Ti5GaSn3 [P63/mcm]; DFT-r2SCAN; V/N 18.1 A^3/atom
SrY2TiN4 [#63]; DFT-r2SCAN; V/N 15.3 A^3/atom
NaCa2HgF8 [Pmmm]; DFT-r2SCAN; V/N 13.5 A^3/atom
antifluorite Ca2Si; DFT-r2SCAN; V/N 30.6 A^3/atom
BaCa2Cu [#123]; DFT-r2SCAN; V/N 35.7 A^3/atom
K3SrMn2Cl9 [#164]; r2SCAN+U+rVV10; V/N 28.2 A^3/atom
In2Ga4Sn [#65]; DFT-r2SCAN; V/N 22.0 A^3/atom
La2Co4AlGe3 [P-4m2]; DFT-r2SCAN; V/N 17.3 A^3/atom
La2CoP [Amm2]; DFT-r2SCAN; V/N 24.2 A^3/atom
MgZr4Ir5 [#123]; DFT-r2SCAN; V/N 17.3 A^3/atom
CrUS4 [#10]; r2SCAN+rVV10; V/N 22.5 A^3/atom
InAlCl6 [#5]; r2SCAN+rVV10; V/N 24.2 A^3/atom
ScZrB24 [#166]; DFT-r2SCAN; V/N 7.8 A^3/atom
MgIrGa [#24]; DFT-r2SCAN; V/N 15.9 A^3/atom
MoMnIr2 [#123]; DFT-r2SCAN; V/N 14.1 A^3/atom
TbMnSi [#62]; DFT-r2SCAN; V/N 19.2 A^3/atom; vs experiment: volume 18.98 Å³/atom (diffraction)
Pb2CuNpO6 [#12]; DFT-r2SCAN; V/N 14.2 A^3/atom
K2Ge3Cl8 [#12]; r2SCAN+rVV10; V/N 28.7 A^3/atom
Cs2CdGe [#63]; DFT-r2SCAN; V/N 41.6 A^3/atom
Sr2PdPtAl4 [#38]; DFT-r2SCAN; V/N 22.4 A^3/atom
RbVOF4 [P21/c]; DFT-r2SCAN; V/N 15.6 A^3/atom
CaAuZnAl2 [#44]; DFT-r2SCAN; V/N 19.9 A^3/atom
K2CuPd3F12 [C2/m]; r2SCAN+U; V/N 16.6 A^3/atom
Cu2AuF6 [#2]; DFT-r2SCAN; V/N 13.5 A^3/atom
TiNi4Zn3 [Pmma]; DFT-r2SCAN; V/N 11.9 A^3/atom
K3NpO2F5 [I41/amd]; DFT-r2SCAN; V/N 17.3 A^3/atom; vs experiment: K3NpO2F5 (I41/a): volume 17.12 Å³/atom (diffraction)
CuAs2O6 [C2/c]; r2SCAN+U; V/N 12.8 A^3/atom
BiMn2Cl8 [P-1]; r2SCAN+U+rVV10; V/N 27.0 A^3/atom
Mg31NiO32 [#221]; r2SCAN+U; V/N 9.3 A^3/atom
VCr2Rh5 [I4/mmm]; DFT-r2SCAN; V/N 13.6 A^3/atom
K2Ca2BiP [#99]; r2SCAN+rVV10; V/N 35.3 A^3/atom
BaLaZnRuO6 [I-4]; DFT-r2SCAN; V/N 12.8 A^3/atom